Simulation summary

Formula	Symmetry	System	Method	Remark	Result	lab value
Ba2ZrTiO6	Pmm2, #25	-	PBE	-	a-axis length 4.148 Å; unit-cell parameter b 8.197 Å; c 4.229 Å; D_calc 5.888 g/cm³; mean nearest-neighbour distance 2.158 Å; shortest Ba–neighbor distance in the first coordination shell 2.844 Å	-
LaAlGe	I4_1md, #109	-	PET-OMat-S (machine-learned potential)	-	mean atomic volume 24 A^3/atom	volume 23.23 Å³/atom (diffraction)
gray As	-	-	PBEsol	-	D_calc 5.957 g/cm³; mean nearest-neighbour distance 2.538 Å; a-axis length 3.790 Å; c 10.07 Å; mean bond length between the As site and its 6 nearest neighbours 2.776 Å	density 5.78 g/cm³ (gray, 298 K), a = 3.76, c = 10.548 Å (trigonal)
Sn2GeSiO8	Cmm2, #35	+3% (010) biaxial strain	rigid-ion Morse (force field)	without LO-TO splitting	highest optical phonon frequency at Γ 924 cm⁻¹	-
TlAsGe2N4	I-4, #82	at a pressure of 4 GPa	LDA	doubtful: the average over energy may be far from the value at the Fermi level itself, and can even change the other way	average DOS within approximately ±0.2 eV of the Fermi level 0.675 states/eV per atom	-
BiRuLa2O6	R3, #146	at a pressure of 10 GPa	HSE06	-	computed band-gap energy 0.0 eV	-
WMoS2Se2	Pm, #6	-1.5% (001) biaxial strain	HSE06@PBE	-	computed minimum direct band gap 1.820 eV	WMoS2Se2 (alloy, P63/mmc): optical gap 1.74 eV (nanostructure, UV-Vis absorbance)
In6P5As	C222, #21	-0.8% (001) biaxial strain	r²SCAN	-	strain energy per atom 0.955 meV/atom; average of the two in-plane principal stresses (tension taken as positive) -0.740 GPa	-
ordered Hf0.5Zr0.5S2	-	two-dimensional (2D) nanosheet	r²SCAN	-	E_vac − E_CBM 5.2 eV	-
KLiNb2O6	R32, #155	-	PBE	-	formation energy -2.6 eV/atom	-
ordered Ta0.5Nb0.5S2	P-3m1, #164	-	PBE+D3(BJ)	-	average DOS within approximately ±0.4 eV of the Fermi level 0.470 states/eV per atom	-
GeSi2N4	Pm, #6	-0.75% (010) biaxial strain	PET-OMAD-S (machine-learned potential)	-	strain energy per atom 1.859 meV/atom; average of the two in-plane principal stresses (tension taken as positive) -3.599 GPa	-